Simulation summary

formula	space group	case	method	remark	ionization energy [eV]	expt.
(001)-oriented Na2Li2HfO4 surface	C2/m	12.2 Å film	DFT-HSE06	-	5.1	-
(11-20)-oriented CdAlSbS surface	R3m	6.4 Å film	DFT-r2SCAN	-	5.5	-
zirconium(IV) selenide	P63mc	two-dimensional structure, 4 layers	HSE06+D3	doubtful	6.2	ZrSe2 (P-3m1): ionisation energy = 6.12 eV (single crystal, (001) face, photoemission)
MgPbF6	R-3	(11-20) surface, 5.3 Å film	r²SCAN+SOC	-	9.8	-
(010)-oriented TlInF3 surface	C2/m	4.4 Å film	HISS	-	7.5	-
(110)-oriented SrHN surface	I4mm	10.6 Å film	HSE12	-	3.1	-
(11-20)-oriented In2Ga2AsSb3 surface	P3m1	4.4 Å film	r²SCAN+D3(BJ)	-	5.4	-
Mg2SSe	I-42d	(110) surface, 6.1 Å film	HISS	-	6.9	-
CdHg4Te5	Imm2	(100) surface, 9.2 Å film	DFT-HSE06	-	5.4	-
Ga3AlP2Sb2	R3m	(11-20) surface, 8.2 Å film	DFT-PBEsol	-	5.0	-
(100)-oriented Ag3PSe4 surface	Pmn21	15.7 Å film	DFT-PBEsol	-	5.2	-
Li2H6PtO6	P-3	two-dimensional structure, 2 layers	HSE06+D3	-	5.6	-
GaAlBAs3	Imm2	(100) surface, 9.4 Å film	r²SCAN+D3(BJ)	-	4.8	-
(001)-oriented Li4SeO5 surface	C2/c	11.6 Å film	DFT-r2SCAN	-	5.7	-
Na3Sr3Sb2Bi	-	(10-10) slab, about 14 Å thick (on the ordered crystal's own axes), with Eu for the outermost Sr	DFT-r2SCAN	-	2.6	-
(001)-oriented FeTeO3F surface	P21/c	12.3 Å film	DFT-r2SCAN	not the ground state	5.8	-